At the DFT (LDA) level, Ga2 Ge1 Zr1 (space group I4/mmm, tetragonal) shows an E_f of -0.48 eV atom⁻¹. According to DFT-PBEsol, Zr3TaC2N2 (space group R-3m) (remark: without LO-TO splitting) has a highest Γ-point phonon frequency of 658 1/cm. According to DFT (r2SCAN), Be1 Se2 (space group Pa-3, cubic) (remark: doubtful) has an ε_s of 29.2. According to hybrid DFT (HSE06), S2 Se1 Sn2 Te1 (space group P3m1, trigonal) (using the Zr2S2SeTe cell parameters) has a calculated electronic band gap of 0.00 eV. According to DFT-PBEsol, In5 P4 Sb1 (space group Cm, monoclinic) (uniaxial [100] strain of +3%, laterally clamped) has a lowest zone-center optical phonon frequency (negative if imaginary) of 42.14 1/cm. At the DFT-PBEsol level, Cd2 La1 Mg1 (space group R-3m, rhombohedral) (using the MgLaAg2 cell parameters) (remark: doubtful) shows a c-axis unscreened plasma energy of 4.723 eV. At the DFT-PBEsol level, O3 Rb1 Ru1 (space group R-3m, rhombohedral) shows a calculated electronic band gap of 0.00 eV. At the HISS level, Nb1 Pt2 (space group Immm, orthorhombic) shows a calculated electronic band gap of 0.00 eV. According to DFT (r2SCAN), Mg1 Sc4 Sn4 Zn3 (space group Imm2, orthorhombic) has a volume per atom of 20.4 Å^3/atom. At the BEEF-vdW level, Ca1 Sb1 Sr1 (space group I4/mmm, tetragonal) (external pressure of 8 GPa) (remark: without LO-TO splitting) shows a highest Γ-point phonon frequency of 240 1/cm. At the DFT-PBEsol level, vacancy-ordered double perovskite Cs2TeI6 shows a longitudinal wave velocity of the polycrystalline aggregate of 2.006 km/s, a polycrystalline transverse sound velocity of 1.106 km/s and a θ_D from the mean sound velocity of 104.4 K. According to optPBE-vdW, N3 Na1 (space group I4/mcm, tetragonal) has an elastic tensor component C13 of 8.13 GPa, an elastic tensor component C33 of 60.33 GPa, an elastic tensor component C44 of 11.80 GPa, a VRH Poisson's ratio of 0.280, a longitudinal wave velocity of the polycrystalline aggregate of 5.236 km/s and a polycrystalline transverse sound velocity of 2.893 km/s. According to rVV10, Mo2 S4 Te2 W1 (space group Cm, monoclinic) (uniaxial [010] strain of +2%, laterally clamped) has a strain energy of 4.290 meV/atom and a uniaxial stress (tension positive) of 3.169 GPa. At the GFN1-xTB (tight binding) level, Ga5N4Sb (space group I-4m2) shows an elastic tensor component C11 of 95.48 GPa, an elastic tensor component C12 of 73.03 GPa, an elastic tensor component C13 of 82.80 GPa, an elastic tensor component C33 of 140.2 GPa and an elastic tensor component C44 of -865.1 GPa. According to hybrid DFT (HSE06), Cu4 Ti1 (space group I4/m, tetragonal) has an E_f of -0.04 eV atom⁻¹. In the lab, Cu4 Ti1 (Pnma) shows a formation enthalpy of -27.65 kJ/mol (calorimetry). At the hybrid DFT (HSE06) level, NaBiF6 (space group P312) shows an E_f of -2.21 eV atom⁻¹. According to hybrid DFT (HSE06), Al5 Mo3 (space group Fmm2, orthorhombic) has a volume per atom of 15.3 Å^3/atom. According to DFT-PBEsol, Ca2 O3 Sr1 (space group P-3m1, trigonal) (remark: without LO-TO splitting) has a highest Γ-point phonon frequency of 492 1/cm. At the DFT (r2SCAN) level, In1 Sn1 (space group P4/mmm, tetragonal) (external pressure of 1 GPa) (remark: without LO-TO splitting) shows a highest Γ-point phonon frequency of 89 1/cm. At the AM05 level, Ba1 F6 Ir1 (space group R-3m, rhombohedral) shows a volume per atom of 14.9 Å^3/atom. Experimentally, Ba1 F6 Ir1 (R-3) has a volume of 14.38 Å³/atom (293 K, diffraction). At the DFT (r2SCAN) level, C1 N2 Nb1 Zr2 (space group I4mm, tetragonal) (using the HfZr2CN2 cell parameters) shows a c-axis resistivity–mean free path product of 25.54 10⁻¹⁶ Ω m². At the MACE-MPA-0 (machine-learned potential) level, Hg5 S2 Te4 Zn1 (space group P3m1, trigonal) (remark: without LO-TO splitting) shows a highest Γ-point phonon frequency of 244 1/cm. At the DFT-PBEsol level, SrLa (space group P4/nmm) (remark: doubtful) shows a mean Fermi velocity ⟨v_F⟩ of 1.780 10⁵ m/s. According to DFT-PBEsol, Al1 Co1 Si1 (space group P2_1/m, monoclinic) (external pressure of 3 GPa) has a mean density of states in a window of roughly ±0.2 eV centred on E_F of 0.478 states/eV per atom.